First-principles data

formula; space group; system; observed; theory; result
GeSn9; No. 160; ε_biax = +3% in the (0001) plane; -; GGA-PBEsol; lowest zone-center optical phonon frequency (negative if imaginary) 25.01 1/cm
Ti2N; R-3m; at 8 GPa; Ti2N (I41/amd) at ambient pressure: volume = 12.58 Å³/atom (diffraction); PET-OMat-S (machine-learned potential); atomic volume 12.0 Å³ per atom